Zr3RuCd2 in P4/mmm by LDA => mean atomic volume 19.2 Å^3/atom
ZnNa2SiTe4 in I-4 by LDA => mean atomic volume 30.4 Å^3/atom
In2Ag3Au in Amm2 by N12 => mean atomic volume 18.7 Å^3/atom
Ca2SrO3 in P-3m1 by r²SCAN => mean atomic volume 14.9 Å^3/atom
TiMo2S5Se in Cm by r2SCAN+rVV10 => mean atomic volume 19.0 Å^3/atom
SnTlAgCl5F in P1 by r2SCAN+rVV10 => mean atomic volume 25.8 Å^3/atom
Pt3IrCa2 in R-3m by HISS => mean atomic volume 18.3 Å^3/atom
PtO2F2 in P-1 by r2SCAN+rVV10 => mean atomic volume 12.5 Å^3/atom
KBrF6 in R-3m by HSE => mean atomic volume 16.0 Å^3/atom
Mo3Co in Pm-3n by EAM (force field) => mean atomic volume 15.3 Å^3/atom
SnNi2La in R-3m by MS-PBEl => mean atomic volume 19.9 Å^3/atom
zinc-blende GaAs in F-43m, -1% biaxial strain in the (110) plane by GFN1-xTB (tight binding) => mean atomic volume 23.8 Å^3/atom; vs lab value: unstrained GaAs (F-43m): volume 22.59 Å³/atom (diffraction)
CdZrSeO6 in P312 by LAK => mean atomic volume 12.7 Å^3/atom
Ni2AgGa in I4/mmm by r2SCAN-L => mean atomic volume 13.0 Å^3/atom
ordered ZnGe0.5Si0.5N2 in I-4 by GAM => mean atomic volume 11.3 Å^3/atom
TaNbPt2S6Se2 in Cm by SCAN+rVV10 => mean atomic volume 19.4 Å^3/atom
Nb5MoN6 in P-62m by HSE => mean atomic volume 10.3 Å^3/atom
Li3InAl2Te6 in I-4 by optB88-vdW => mean atomic volume 31.2 Å^3/atom
Pt5Mg in Cmmm, -0.75% [100] uniaxial strain by HISS => mean atomic volume 14.9 Å^3/atom
La2AsTe in R-3m by vdW-DF3-opt1 => mean atomic volume 30.9 Å^3/atom
Sn4AuCo in P4/mmm by r²SCAN => mean atomic volume 22.1 Å^3/atom
Fe3Si4 in I4/mmm by PET-OMat-S (machine-learned potential) => mean atomic volume 11.1 Å^3/atom
ZrLaAs in P4/nmm by SCAN => mean atomic volume 24.8 Å^3/atom
Cd2SnGeAs4 in I-42m by r²SCAN => mean atomic volume 26.8 Å^3/atom